MoB2 (P63/mmc) (at 8 GPa) was studied in PBEsol, where its density of states within about 0.4 eV of the Fermi level equals 0.274 states/eV per atom.

Within optB88-vdW, monoclinic Co5Pt3Si8 (Cm) is found to have a density of states within about 0.4 eV of the Fermi level of 0.302 states/eV per atom.

Within WC, orthorhombic Co5Fe6V (Cmmm) (remark: doubtful) is found to have a density of states within about 0.4 eV of the Fermi level of 0.771 states/eV per atom, a spin polarisation near the Fermi level of -43.99 % and a largest spin moment on one atom of 2.790 μB.

orthorhombic CuInO (Cmme) was studied in LDA, where its density of states within about 0.4 eV of the Fermi level equals 0.174 states/eV per atom.

Measurements on CrSb (B8_1 (NiAs type), P63/mmc) find an ordered moment of 2.7 μB (for Cr, given as 2S, below Neel point, neutron diffraction). Within LDA, zinc-blende chromium monoantimonide is found to have a density of states within about 0.4 eV of the Fermi level of 0.472 states/eV per atom, a spin polarisation near the Fermi level of 95.29 % and a largest spin moment on one atom of 3.117 μB.

hexagonal Co6TiGe6 (P6/mmm) (+2% (11-20) biaxial strain) was studied in PBE, where its density of states within about 0.4 eV of the Fermi level equals 0.843 states/eV per atom, its energy relative to the unstrained cell equals 11.93 meV/atom and its mean in-plane stress, positive in tension equals 6.533 GPa.

Within AM05, filled skutterudite Os4LaSb12 is found to have a density of states within about 0.4 eV of the Fermi level of 0.324 states/eV per atom.

Within PBEsol, cubic InSb (indium monoantimonide) (Pa-3) is found to have a density of states within about 0.4 eV of the Fermi level of 0.187 states/eV per atom.

Within PBEsol, trigonal HgCd5Te6 (P-3m1) (remark: doubtful) is found to have a density of states within about 0.4 eV of the Fermi level of 0.372 states/eV per atom.

Ta2Ru2Ni3Si8 (R3m) (+1% biaxial strain in the (0001) plane) was studied in LDA, where its density of states within about 0.4 eV of the Fermi level equals 0.482 states/eV per atom.

Within LDA, tetragonal Fe3SSe2 (P4/nmm) is found to have a density of states within about 0.4 eV of the Fermi level of 0.718 states/eV per atom and a largest spin moment on one atom of 0.001 μB.

Hf3NbO8 (Pm-3m) was studied in PBEsol (remark: doubtful: the average over energy may be far from the value at the Fermi level itself, and can even change the other way), where its density of states within about 0.4 eV of the Fermi level equals 0.325 states/eV per atom.

Within PBE, monoclinic VTi3Si8 (Cm) is found to have a density of states within about 0.4 eV of the Fermi level of 0.381 states/eV per atom.

Within PBEsol, rhombohedral Co7Mo3Nb2Ti (R3m) is found to have a density of states within about 0.4 eV of the Fermi level of 1.272 states/eV per atom, a spin polarisation near the Fermi level of -1.67 % and a largest spin moment on one atom of 0.471 μB.

monoclinic NiCo4V3Si4 (Pm) (biaxially strained by -2.4% in the (001) plane, cell otherwise fixed) was studied in PBE, where its density of states within about 0.4 eV of the Fermi level equals 0.901 states/eV per atom, its spin polarisation near the Fermi level equals 3.58 %, its largest spin moment on one atom equals 0.613 μB, its energy relative to the unstrained cell equals 20.17 meV/atom and its mean in-plane stress, positive in tension equals -11.94 GPa.

Within PBEsol, orthorhombic Si7C4Ge3 (Imm2) (-2.4% (001) biaxial strain) is found to have a density of states within about 0.4 eV of the Fermi level of 0.172 states/eV per atom and a mean in-plane stress, positive in tension of -5.537 GPa.

In2TeO3 (Pma2) was studied in rVV10, where its density of states within about 0.4 eV of the Fermi level equals 0.049 states/eV per atom.

Within PBEsol, Ti3C2Ge MAX phase (+0.8% (0001) biaxial strain) (remark: doubtful: the average over energy may be far from the value at the Fermi level itself, and can even change the other way) is found to have a density of states within about 0.4 eV of the Fermi level of 0.310 states/eV per atom.

Chevrel-phase TlMo6Se8 was studied in vdW-DF-cx, where its density of states within about 0.4 eV of the Fermi level equals 0.487 states/eV per atom.

trigonal V2S3Te (P3m1) was studied in rev-vdW-DF2, where its density of states within about 0.4 eV of the Fermi level equals 0.638 states/eV per atom, its spin polarisation near the Fermi level equals -23.06 % and its largest spin moment on one atom equals 0.753 μB.

Within LDA, orthorhombic TaMo2TiTe8 (Pmm2) is found to have a density of states within about 0.4 eV of the Fermi level of 0.480 states/eV per atom.

Within r2SCAN, hexagonal Pb4Hg3InNa8 (P-6m2) is found to have a density of states within about 0.4 eV of the Fermi level of 0.264 states/eV per atom.

SnGe4Pb (C2) was studied in optB88-vdW, where its density of states within about 0.4 eV of the Fermi level equals 0.334 states/eV per atom.

Within r2SCAN, hexagonal Co6NbGe4Si2 (P-6m2) is found to have a density of states within about 0.4 eV of the Fermi level of 0.589 states/eV per atom.

Ta2SiS (Amm2) was studied in PBEsol, where its density of states within about 0.4 eV of the Fermi level equals 0.598 states/eV per atom.

Within PBEsol, hexagonal Zr2HfN3 (P-6m2) is found to have a density of states within about 0.4 eV of the Fermi level of 0.255 states/eV per atom.

orthorhombic ZnMnW (Ama2) was studied in PBEsol, where its density of states within about 0.4 eV of the Fermi level equals 0.929 states/eV per atom.

trigonal Al10TiW (P312) was studied in WC (remark: doubtful), where its density of states within about 0.4 eV of the Fermi level equals 0.469 states/eV per atom.

Within rSCAN, monoclinic RuTiO4 (P21/c) (at p = 10 GPa) is found to have a density of states within about 0.4 eV of the Fermi level of 0.398 states/eV per atom, a spin polarisation near the Fermi level of -68.33 % and a largest spin moment on one atom of 1.463 μB.

In the lab, Li2CuO2 (orthorhombic Immm) shows an ordered moment of 0.96 μB (for Cu, powder neutron diffraction). Within LDA, monoclinic Li2CuO2 (dilithium cuprate) (C2/c) (remark: doubtful) is found to have a density of states within about 0.4 eV of the Fermi level of 0.501 states/eV per atom, a largest spin moment on one atom of 0.175 μB and an energy relative to the Immm order of 142.8 meV/atom.

Within PBE, orthorhombic Al2GaAs3 (Cmcm) is found to have a density of states within about 0.4 eV of the Fermi level of 0.357 states/eV per atom.

Within PBEsol, monoclinic Ti8CN3 (P2/m) (+4.5% [010] uniaxial strain, lateral dimensions fixed) is found to have a density of states within about 0.4 eV of the Fermi level of 0.592 states/eV per atom, an energy relative to the unstrained cell of 30.40 meV/atom and a uniaxial stress, positive in tension of 16.95 GPa.